Calculated properties

[DFT-r2SCAN] fluorite CdF2 [Fm-3m], -2.25% uniaxial strain along [111]: average volume per atom = 13 Å3/atom; vs lab value: unstrained CdF2 (Fm-3m): volume 13.03 Å³/atom (diffraction)
[DFT-HSE06] ordered HfSi1.5Ge2.5 [R3m]: theoretical direct band gap = 0.713 eV